Simulation summary

When RuPt [P4/mmm] (+1.12% shear strain between [001] and [100]) is calculated with PBEsol (remark: without LO-TO splitting), the maximum zone-center phonon frequency (no LO-TO splitting) is 214 cm^-1.
We ran HSE12 on NaLiZnS2 [P3m1] (+1.5% biaxial strain in the (0001) plane) and found that its calculated VBM–CBM gap is 3.28 eV. When unstrained NaLiZnS2 (alloy, P-3m1) is measured, the band gap is 3.41 eV (UV-Vis transmission).
We ran PBEsol on CuNi2AuIn2 [Cmmm] and found that its formation energy is -0.02 eV/atom.
When ordered CdS0.5Se0.5 [P3m1] is calculated with HSE06@PBE, the calculated VBM–CBM gap is 1.51 eV.
When RuN3O3Br [P63mc] is calculated with EV93, the calculated VBM–CBM gap is 1.17 eV.
When ScNi4Zn [F-43m] (+1.5% biaxial strain in the (001) plane, other dimensions held) is calculated with HSE06, the calculated VBM–CBM gap is 0.00 eV.
We ran PBEsol on HfNF [R-3m] (remark: without LO-TO splitting) and found that its maximum zone-center phonon frequency (no LO-TO splitting) is 619 cm^-1.
When ordered Na0.5Li0.5VSe1.5S0.5 [C2/m] is calculated with PBEsol (remark: doubtful: the gap is so narrow that the bands may be inverted), the directional harmonic mean hole mass ⟨1/m_h*⟩⁻¹ is 1.188 m_0.
We ran HISS on CsMnBr3 [P63/mmc] (remark: not the ground state; doubtful) and found that its directional harmonic mean hole mass ⟨1/m_h*⟩⁻¹ is 0.947 m_0.
When TlAgSe [P4/nmm] is calculated with rev-vdW-DF2, the formation energy is -0.23 eV/atom. Measurements on TlAgSe (phase not stated) find a formation enthalpy of -75.8 kJ/mol, or -0.262 eV/atom (298 K, EMF).
We ran rSCAN on LaC2 [Fm-3m] and found that its volume is 17.9 Å³/atom. Experimentally, LaC2 (I4/mmm) has a volume of 16.95 Å³/atom (diffraction).
When Hf3Si [Cmcm] is calculated with SevenNet-0 (machine-learned potential), the volume is 19.6 Å³/atom.
When In2Ga4AlP7 [R3m] is calculated with PBEsol, the electron band mass is 0.11 m_0.
We ran HSE06 on ordered Ge0.5Si2.5C [Pm] (remark: doubtful: the k-mesh, or the interpolation on it, may be too coarse) and found that its N(E) within ~0.2 eV of E_F is 0.140 states/eV per atom.
When Cu3Au-type CrPt3 is calculated with MACE-MPA-0 (machine-learned potential), the volume is 15.1 Å³/atom. Measurements on CrPt3 (Pm-3m) find a volume of 14.52 Å³/atom (diffraction).
We ran SevenNet-0 (machine-learned potential) on TiNb2WCo2 [I4mm] (-1.5% biaxial strain in the (001) plane) and found that its volume is 15.0 Å³/atom.
We ran HSE12s on ZnCd3Ta2Pd18 [I4mm] and found that its calculated VBM–CBM gap is 0.00 eV.
When Sr2LaTaO6 [R-3] (on the lattice of Ca2LaTaO6) is calculated with PBEsol, the electron band mass is 0.72 m_0.
We ran PET-OMat-S (machine-learned potential) on ScY2AlGaN5 [Cm] (remark: without LO-TO splitting) and found that its maximum zone-center phonon frequency (no LO-TO splitting) is 662 cm^-1.
When ordered In0.25Al0.75P0.25Sb0.75 [R3m] is calculated with PET-OMAD-S (machine-learned potential), the shear modulus (VRH average) is 27.42 GPa, the Young's modulus (Voigt–Reuss–Hill average) is 70.17 GPa, the C11 is 95.90 GPa, the C12 is 34.40 GPa, the C13 is 29.02 GPa and the C33 is 100.7 GPa.
When InSbF6 [C2/m] is calculated with r²SCAN (remark: doubtful), the directional harmonic mean hole mass ⟨1/m_h*⟩⁻¹ is 1.295 m_0.
When a two-dimensional crystal of Na3Ga3Se4Te2 is calculated with PBEsol+D3(BJ) (remark: doubtful), the E_vac − E_F is 5.40 eV.
We ran r²SCAN+D3(BJ) on FeCl4 [I-42m] and found that its N(E) within ~0.2 eV of E_F is 0.948 states/eV per atom, its spin polarization near the Fermi level is 99.96 % and its max. atomic spin moment m_s is 3.421 μ_B.
When CuFeBr2I2 [P1] (+2% biaxial strain in the (010) plane, other dimensions held) is calculated with r²SCAN+rVV10, the max. atomic spin moment m_s is 3.724 μ_B, the E(ε) − E(0) is 2.731 meV per atom and the average in-plane stress (tensile positive) is 0.661 GPa.